ordered In₀.₂₅Ga₀.₇₅As₀.₇₅P₀.₂₅ in Amm2 was studied in DFT-PBEsol, where its volume equals 23.4 A^3/atom.
Sc₂TiSiO₇ in Cm was studied in DFT-PBEsol, where its closest atom–atom distance equals 1.629 Å.
2H-WS2 in P63/mmc (under +2.4% of biaxial strain in the (0001) plane) was studied in PBE+D3(BJ), where its unit-cell parameter a equals 3.229 Å and its cell parameter along the c axis equals 12.05 Å. When unstrained WS2 (2H, P63/mmc) is measured, a = 3.154 Å.
Within SCAN, Fe in Fm-3m (remark: doubtful) is found to have a D(E) averaged from about 0.2 eV below to about 0.2 eV above E_F of 1.522 states/eV per atom and an average Fermi velocity of 3.868 10⁵ m/s.
Within optB88-vdW, an ordered Hf₀.₅Ti₀.₅Si(010) slab in Pmc2₁ (10.3 Å slab) is found to have a work function of 4.18 eV.
A neutral missing Zr atom (v_Zr) (site 2 of 3) in ZrSiC₂ in P3m1 (36-atom supercell, referenced to the pure elements) was studied in DFT-PBE, where its E_form equals 7.46 eV.
Within DFT-PBE, the Mn-Fe-Pt-Ga compound MnFePtGa in F-43m is found to have a lowest ω_opt(Γ) (< 0 if imaginary) of 158.7 cm-1.
Sn incorporated on the In sublattice (Sn_In) in indium gallium aluminum phosphide (InGaAlP₃) in P3m1 (1/4 substitution) was studied in DFT (LDA), where its calculated max. energy gap near E_F equals 0.912 eV and its calculated HOMO-LUMO gap equals 0.000 eV.
ordered Sn₀.₂₅Ge₀.₂₅Si₀.₅O₂ in Cmmm was studied in DFT-PBEsol, where its unit-cell parameter a equals 6.146 Å, its b equals 6.300 Å and its cell parameter along the c axis equals 5.754 Å.
Within HSE06@PBE, ordered SnS₁.₇₅Se₀.₂₅ in Cm is found to have a calculated minimum direct band gap of 1.838 eV.
Within DFT-PBE, ordered Ta₀.₂₅Nb₀.₇₅As₀.₇₅P₀.₂₅ in P1 is found to have an E_f of -0.73 eV atom⁻¹.
Ca substituting for La in La2Zn17 in R-3m (1 in 4) was studied in DFT-PBEsol, where its substitution energy E_sub equals 0.87 eV.
Sb incorporated on the Ge sublattice (Sb_Ge) in WGeSi in I4mm (1/9 substitution) was studied in DFT-PBEsol, where its unit-cell parameter a equals 3.273 Å, its cell parameter along the c axis equals 8.092 Å, its average nearest-neighbor distance at the 10-coordinate dopant site equals 2.732 Å and its change in average atomic volume equals 1.945 %.
Within revPBE, potassium iron arsenide (KFe₂As₂) in I4/mmm is found to have a D(E) averaged from about 0.2 eV below to about 0.2 eV above E_F of 0.792 states/eV per atom, a spin polarization near the Fermi level of -63.87 % and a maximum atom-resolved spin moment of 0.966 μ_B.
a TiTaGe₂Si₂(100) slab in C2 (8.5 Å slab) was studied in DFT-PBEsol, where its surface energy σ equals 1.91 J m-2.
A 2D sheet of α-GeSe in Pnma (3 ML) was studied in HSE06@PBE, where its calculated bandgap equals 1.38 eV. Experiment gives GeSe (Pnma) a band gap of 1.26 eV (nanostructure, 4 layers, diffuse reflectance).